Compound, Symmetry, System, Functional, Remark, Result, lab value
rhombohedral BaCaBiBr, #166, "neutral Ca_Bi, 32-atom cell", PBEsol, doubtful, theoretical largest spacing between adjacent energy levels near the Fermi level 0.401 eV, -
wurtz-stannite Cu₂ZnSiS₄, -, "Fe_Cu, 1 in 8", HSE06, -, theoretical largest spacing between adjacent energy levels near the Fermi level 1.720 eV; theoretical energy of the lowest unoccupied state relative to the highest occupied state 1.720 eV; total magnetic moment per cell 3 Bohr magnetons; largest local spin magnetic moment μ_spin 2.692 Bohr magnetons, "undoped Cu2ZnSiS4 (wurtz-stannite, Pmn21): band gap = 2.97 eV (300 K, indirect)"
triclinic BaAg₂SnSe₃Te, #1, "Zn_Ag (site 1 of 2), 1 in 8", HSE06, doubtful, theoretical largest spacing between adjacent energy levels near the Fermi level 0.914 eV, -
orthorhombic BaTiO₃, #20, -, PBE0, -, theoretical largest spacing between adjacent energy levels near the Fermi level 4.431 eV; theoretical energy of the lowest unoccupied state relative to the highest occupied state 4.431 eV, "BaTiO3 (tetragonal, P4mm): band gap = 3.3 eV"
Sr2SiO4, Fddd, "Ga substituting for Si, 1 in 6", r2SCAN, -, theoretical largest spacing between adjacent energy levels near the Fermi level 4.481 eV; theoretical energy of the lowest unoccupied state relative to the highest occupied state 0.000 eV, -
trigonal PbCdSnS₃, #156, "neutral S_Pb, 24-atom cell", HISS+SOC, -, theoretical largest spacing between adjacent energy levels near the Fermi level 1.269 eV; theoretical energy of the lowest unoccupied state relative to the highest occupied state 1.269 eV, -
chalcopyrite AgAlTe₂, -, -, HSE06, -, theoretical largest spacing between adjacent energy levels near the Fermi level 2.086 eV; theoretical energy of the lowest unoccupied state relative to the highest occupied state 2.086 eV, band gap = 2.27 eV
orthorhombic Cd₃ZnS₃Se, #38, "neutral Cdᵢ, 32-atom cell", r2SCANh, -, theoretical largest spacing between adjacent energy levels near the Fermi level 0.971 eV; theoretical energy of the lowest unoccupied state relative to the highest occupied state 0.971 eV, -
InAl7P4As4, Pm, -, LDA, -, theoretical largest spacing between adjacent energy levels near the Fermi level 1.523 eV; theoretical energy of the lowest unoccupied state relative to the highest occupied state 1.523 eV, -
monoclinic Cs₅Br₃I₂, #12, "neutral Iᵢ, 30-atom cell", r2SCAN, -, theoretical largest spacing between adjacent energy levels near the Fermi level 2.912 eV; theoretical energy of the lowest unoccupied state relative to the highest occupied state 1.000 eV, -
tetragonal HfSnO₄, #113, "neutral Sn_Hf, 24-atom cell", PBEsol, -, theoretical largest spacing between adjacent energy levels near the Fermi level 2.124 eV; theoretical energy of the lowest unoccupied state relative to the highest occupied state 2.124 eV, -
monoclinic Cs₃Cd₃SCl₅Br₃, #8, far pair, evGW0@r2SCAN, -, theoretical largest spacing between adjacent energy levels near the Fermi level 3.302 eV; theoretical energy of the lowest unoccupied state relative to the highest occupied state 3.302 eV, -
trigonal Th₂N₂Se, #164, -, DD-RSH-CAM, -, theoretical largest spacing between adjacent energy levels near the Fermi level 2.594 eV; theoretical energy of the lowest unoccupied state relative to the highest occupied state 2.594 eV, -
trigonal Cd₆SSeTe₄, #156, "neutral V_Te (site 1 of 4), 36-atom cell", N12, -, theoretical largest spacing between adjacent energy levels near the Fermi level 0.463 eV; theoretical energy of the lowest unoccupied state relative to the highest occupied state 0.463 eV, -
MgC2, P42/mnm, "Be substituting for C, 1 in 32", HSE06, -, theoretical largest spacing between adjacent energy levels near the Fermi level 2.543 eV; theoretical energy of the lowest unoccupied state relative to the highest occupied state 2.543 eV, -
orthorhombic CsTe, #55, "Se_Te, 1 in 16", revPBE0, -, theoretical largest spacing between adjacent energy levels near the Fermi level 2.653 eV; theoretical energy of the lowest unoccupied state relative to the highest occupied state 2.653 eV, -
Lu2O2S, P-3m1, "Cl substituting for O, 1 in 12", HSE06, -, theoretical largest spacing between adjacent energy levels near the Fermi level 4.006 eV; theoretical energy of the lowest unoccupied state relative to the highest occupied state 0.000 eV, "Lu2O2S (P-3m1): optical gap = 4.48 eV (at an unstated temperature, by diffuse reflectance, on a powder)"
Na2Pd3O4, Immm, -, PBEsol, -, theoretical largest spacing between adjacent energy levels near the Fermi level 0.375 eV; theoretical energy of the lowest unoccupied state relative to the highest occupied state 0.375 eV, -
monoclinic K₂Te₅, #12, "Sb_Te (4-fold site), 1 in 20", BLYP, -, theoretical largest spacing between adjacent energy levels near the Fermi level 0.300 eV; theoretical energy of the lowest unoccupied state relative to the highest occupied state 0.000 eV, -
SrMg2Ti2O7, Imm2, "neutral O vacancy (next to 1 Mg and 2 Ti), 24-atom cell", DD-r2SCANH, "doubtful: the moment doesn't fit the electron count, so bands are partly filled on this k-mesh", theoretical largest spacing between adjacent energy levels near the Fermi level 2.457 eV; theoretical energy of the lowest unoccupied state relative to the highest occupied state 0.000 eV; total magnetic moment per cell 1.5 Bohr magnetons; largest local spin magnetic moment μ_spin 0.347 Bohr magnetons, -
HP2-SiS₂, -, "Ir_Si (site 1 of 3), 1 in 12", HSE06, -, theoretical largest spacing between adjacent energy levels near the Fermi level 1.358 eV; theoretical energy of the lowest unoccupied state relative to the highest occupied state 1.358 eV; total magnetic moment per cell 1 Bohr magnetons; largest local spin magnetic moment μ_spin 0.433 Bohr magnetons, -
monoclinic In₃Ga₅P₇Sb, #6, -, TPSSh, -, theoretical largest spacing between adjacent energy levels near the Fermi level 0.206 eV; theoretical energy of the lowest unoccupied state relative to the highest occupied state 0.206 eV, -
tetragonal Ag₂Bi₂O₂SSe, #99, -, rVV10, -, theoretical largest spacing between adjacent energy levels near the Fermi level 0.434 eV; theoretical energy of the lowest unoccupied state relative to the highest occupied state 0.434 eV, -
orthorhombic CsFeF₄, #57, -, HSEsol, not the ground state; doubtful, theoretical largest spacing between adjacent energy levels near the Fermi level 3.642 eV; theoretical energy of the lowest unoccupied state relative to the highest occupied state 3.642 eV; largest local spin magnetic moment μ_spin 4.225 Bohr magnetons, -
Mg2CdZnTe4, I-42m, "Sb substituting for Cd, 1 in 4", HSE06, "doubtful: the k-mesh, or the interpolation on it, may be too coarse", theoretical largest spacing between adjacent energy levels near the Fermi level 0.666 eV, -
orthorhombic Al₈PAs₆Sb, #25, -, AM05, -, theoretical largest spacing between adjacent energy levels near the Fermi level 0.943 eV; theoretical energy of the lowest unoccupied state relative to the highest occupied state 0.943 eV, -
trigonal Tl₂ZrF₆, #164, -, LDA, -, theoretical largest spacing between adjacent energy levels near the Fermi level 4.775 eV; theoretical energy of the lowest unoccupied state relative to the highest occupied state 4.775 eV, -
trigonal AgAlS₂, #156, "Te_S (4-fold site), 2.78% Te", HSE06, -, theoretical largest spacing between adjacent energy levels near the Fermi level 2.431 eV; theoretical energy of the lowest unoccupied state relative to the highest occupied state 2.431 eV, "undoped AgAlS2 (I-42d): band gap = 3.13 eV (single crystal, room-temperature gap)"
triclinic NaAuPbTe₂, #2, -, LDA, -, theoretical largest spacing between adjacent energy levels near the Fermi level 0.894 eV; theoretical energy of the lowest unoccupied state relative to the highest occupied state 0.894 eV, -
orthorhombic BaMg₂S₃, #71, "neutral V_Ba, 30-atom cell", r2SCAN+D3(BJ)-ATM, -, theoretical largest spacing between adjacent energy levels near the Fermi level 2.837 eV; theoretical energy of the lowest unoccupied state relative to the highest occupied state 0.000 eV, -
monoclinic InGa₄N₅, #8, -, BEEF-vdW, -, theoretical largest spacing between adjacent energy levels near the Fermi level 1.137 eV; theoretical energy of the lowest unoccupied state relative to the highest occupied state 1.137 eV, "InGa4N5 (alloy, P63mc): band gap = 2.58 eV (film, 51 nm, band-edge photoluminescence peak)"
K2ZnTe2, C2/c, "neutral Te-on-Zn antisite, 30-atom cell", HSE06, -, theoretical largest spacing between adjacent energy levels near the Fermi level 1.653 eV; theoretical energy of the lowest unoccupied state relative to the highest occupied state 1.653 eV, "undoped K2ZnTe2 (Ibam): band gap = 3.0 eV (powder, optical)"